ZrCo₂NiGe₄ (Pm, No. 6) (on the lattice of ZrPt2NiGe4) was studied in GGA-PBEsol, where its mean distance to the closest neighbouring atom equals 2.453 Å and its avg. NN distance at the Co site (10 neighbors) equals 2.732 Å. Within r2SCAN meta-GGA, B3P2As (I-4m2) (-1% uniaxial strain along [100]) is found to have a directionally averaged hole effective mass (harmonic mean) of 0.250 m_0, a strain-induced change in total energy of 1.521 meV per atom and a uniaxial tensile stress (negative in compression) of -3.857 GPa. HfSiO₄ (P2₁, No. 4) (-3% biaxial strain in the (001) plane) was studied in GGA-PBEsol, where its cell volume per atom equals 19.5 Å³/atom. Measurements on unstrained HfSiO4 (I41/amd) find a volume of 10.73 Å³/atom (diffraction). Within SevenNet-l3i5 (machine-learned potential), In₂CO (R3m, No. 160) (remark: without LO-TO splitting) is found to have a maximum zone-center phonon frequency (no LO-TO splitting) of 623 cm^-1. Within r2SCAN meta-GGA, Ta3W5 (Pmmm) is found to have a ΔEf of -0.08 eV/atom. Within WC, ThOS (P4/nmm, No. 129) is found to have a calculated minimum vertical band gap of 0.923 eV. Measurements on it find a band gap of 2.22 eV (single crystal, single-crystal optical absorption). WMo₂ (P3̄m1, No. 164) (+1.2% biaxial strain in the (0001) plane) was studied in PET-OMat-S (machine-learned potential) (remark: without LO-TO splitting), where its maximum zone-center phonon frequency (no LO-TO splitting) equals 223 cm^-1. SrScB₄C₄ (P4/m, No. 83) was studied in PET-OMAD-S (machine-learned potential), where its elastic stiffness constant C44 equals 57.07 GPa, its Poisson's ratio (Hill) equals 0.234, its longitudinal sound speed in the polycrystalline material equals 8.953 km s⁻¹, its transverse elastic wave velocity in the polycrystal equals 5.278 km s⁻¹ and its Debye temperature from elastic constants equals 805.4 K. Within PBE+D3(BJ), VW₃Se₆Te₂ (Pm, No. 6) is found to have a cell volume per atom of 20.8 Å³/atom. Within GGA-PBEsol, LiCdH₂ (P4/mmm, No. 123) (at 10 GPa) is found to have a cell volume per atom of 9.8 Å³/atom. Within rigid-ion Morse (force field), 2H-CuAlO₂ (at 5 GPa) is found to have a cell volume per atom of 9.6 Å³/atom. Experiment gives CuAlO2 (P63/mmc) at ambient pressure a volume of 9.99 Å³/atom (diffraction). ordered Ge₀.₃₇₅Si₀.₆₂₅ (Pmm2, No. 25) (+3% biaxial strain in the (001) plane) was studied in PBE0 (remark: doubtful: the step to a band edge, which was taken from another method's bands, may not hold here), where its calculated VBM–CBM gap equals 1.10 eV.